DFT results

ilmenite CdSnO3 (R-3), +2% biaxial strain in the (10-10) plane; GGA-PBEsol; cell volume per atom 13 Å3/atom
1T-SnSe2 (P-3m1); revPBE+D3(BJ); cell volume per atom 25 Å3/atom [lab value: volume = 25.74 Å³/atom (diffraction)]